Computed values

Task: estimate the N12 result for H6Li2MgZn (space group R3) (remark: without LO-TO splitting).
Answer: top zone-centre optical mode 1459 1/cm

Q: What does r2SCAN+rVV10 give for GeTe3V (space group R-3) (at the lattice parameters of GeCrTe3) (remark: without LO-TO splitting)?
A: The top zone-centre optical mode is 290 1/cm.

Q: What does Stillinger-Weber (force field) give for SeZn (pressurized to 2 GPa) (remark: without LO-TO splitting)?
A: The top zone-centre optical mode is 347 1/cm.
Measurements on SeZn (zinc blende, F-43m) at ambient pressure find a highest zone-centre phonon of 205 cm⁻¹ (powder, 300 K, Raman scattering).

Task: estimate the PET-OMat-S (machine-learned potential) result for Mn6NbTa2V3 (space group Cmmm) (+1% equibiaxial strain in (010)) (remark: without LO-TO splitting).
Answer: top zone-centre optical mode 325 1/cm

Q: What does HSE06 hybrid DFT give for HfNi3Zn4 (space group I4/mmm) (remark: without LO-TO splitting)?
A: The top zone-centre optical mode is 269 1/cm.

Q: What does HSE06 hybrid DFT give for Al4Cu5Ta (space group P4/mmm) (at the lattice parameters of TaRu5Al4) (remark: without LO-TO splitting)?
A: The top zone-centre optical mode is 325 1/cm.

Q: What does r2SCAN meta-GGA give for ordered Zn0.5Cd0.5I2 (space group P2221) (remark: without LO-TO splitting)?
A: The top zone-centre optical mode is 185 1/cm.

Q: What does DFT (PBEsol) give for B2Co3In2 (space group Cmmm) (remark: without LO-TO splitting)?
A: The top zone-centre optical mode is 847 1/cm.

Task: estimate the PET-OMAD-S (machine-learned potential) result for AgInSnTi (space group Pmmm) (remark: without LO-TO splitting).
Answer: top zone-centre optical mode 217 1/cm

Task: estimate the PET-OMAD-S (machine-learned potential) result for ISbSr2 (space group R-3m) (remark: without LO-TO splitting).
Answer: top zone-centre optical mode 131 1/cm

Q: What does r2SCAN meta-GGA give for Mg2CdZnTe4 (space group Cm) (+0.75% uniaxial strain along [010]) (remark: without LO-TO splitting)?
A: The top zone-centre optical mode is 265 1/cm.

Task: estimate the DFT (PBEsol) result for In5PAs4 (space group I-4m2) (-1.2% biaxial strain in the (001) plane) (remark: without LO-TO splitting).
Answer: top zone-centre optical mode 307 1/cm

Q: What does r2SCAN meta-GGA give for Sr2AuAs (space group Fm-3m) (on the lattice of Ca2AuAs) (remark: without LO-TO splitting)?
A: The top zone-centre optical mode is 161 1/cm.

Task: estimate the HSE06 hybrid DFT result for AsF6NiRb (space group P3) (at the lattice parameters of RbNiSbF6) (remark: without LO-TO splitting).
Answer: top zone-centre optical mode 537 1/cm

Task: estimate the DFT (PBEsol) result for zinc-blende Si0.5Ge0.5 (pressurized to 1.5 GPa) (remark: without LO-TO splitting).
Answer: top zone-centre optical mode 414 1/cm
Experiment gives Si0.5Ge0.5 (diamond-type random alloy, Fd-3m) a highest zone-centre phonon of 490 cm⁻¹ (film, 300 K, Raman scattering).

Q: What does PET-OMAD-S (machine-learned potential) give for L10 PdCu (space group P4/mmm) (remark: without LO-TO splitting)?
A: The top zone-centre optical mode is 220 1/cm.